Simulation summary

Compound  Symmetry  Case  Theory  Volume [Å³ per atom]  measured
FeNiO2  C2/m  -1.5% uniaxial strain along [010]  DFT (PBEsol)  9.0  -
Hg7SeSTe5  Cm  -  WC  31.5  -
ordered Hf₀.₅Zr₀.₅O₂  P4/mmm  -  PET-OMat-S (machine-learned potential)  11.0  -
Ba₂CoS₂Br₂  I4/mmm  ferromagnetic  revPBE  29.1  -
β-NiS  -  (0001) biaxial strain, ε = +2%  PET-MAD-S 1.6 (machine-learned potential)  14.0  unstrained NiS (R3m): volume = 13.96 Å³/atom (diffraction)
ordered CoSi₀.₅Ge₀.₅  Pmc2₁  +0.8% [100] uniaxial strain  DFT (PBE)  12.5  -
In₃GaAs₃Sb  Amm2  -  MACE-MPA-0 (machine-learned potential)  29.9  -
Ba2SnTiO6  Fm-3m  -1% uniaxial strain along [001]  rigid-ion Morse (force field)  13.4  -